Computed values

- Au4 Ca3 Ga4 (Immm): DFT (r2SCAN) crystal density 8.69 g cm⁻³, decomposition energy ΔEd (compound minus competing phases) 1 meV/atom, cohesive energy (E_coh) 3.54 eV per atom, density of states at the Fermi energy 0.37 per eV per atom
- Ti6ZnSb (Pm-3): DFT (PBEsol) G-modulus 57 GPa, Young modulus 147 GPa
- Hf15 Nb1 O32 (P1): DFT (r2SCAN) crystal density 9.86 g cm⁻³, decomposition energy ΔEd (compound minus competing phases) 9 meV/atom, cohesive energy (E_coh) 7.75 eV per atom
- Ti16GeSi31 (C2): DFT (r2SCAN) heat of formation -0.52 eV per atom
- Al1 K1 Te2 (I4/mcm): DD-RSH-CAM with spin-orbit coupling calculated minimum direct energy gap less the fundamental gap with the dielectric-dependent range-separated hybrid DD-RSH-CAM 0.25 eV
- Cr1 F48 Ge7 Sn8 (Fmmm): DFT (PBEsol) (remark: the magnetic order is undecided) magnetic moment 0.03 μ_B/atom
- (102)-oriented As2 Ni2 Sr1 surface (I4/mmm), no spin: r²SCAN+rVV10 surface energy 0.91 J/m^2
- Al1 Ga1 Te4 Zn1 (I-4): DFT (r2SCAN) G-modulus 22 GPa, Young modulus 55 GPa
- C2 Hf1 Nb2 (R3m): DFT (r2SCAN) magnetic moment 0.00 μ_B/atom
- Hg1 S1 (P6₃mc): hybrid DFT (HSE06) calculated minimum direct band gap 0.40 eV; vs observed: Hg1 S1 (P3221): band gap = 2.0 eV
- (010)-oriented Cd1 Cu2 S1 Si1 Te3 surface (Cm): DFT (r2SCAN) (remark: on (010), next to Cd, Cu and Te) final-state energy for H₂ dissociation onto adjacent sites (r2SCAN) 0.41 eV
- Ga2GeS (I-42d), Bi on Ge's site: a hydrogen-like model (on r²SCAN's band mass) (remark: a hydrogen-like estimate) donor level below the CBM (HSE06) 0.01 eV, deepest defect level from the nearest band edge (HSE06) 0.01 eV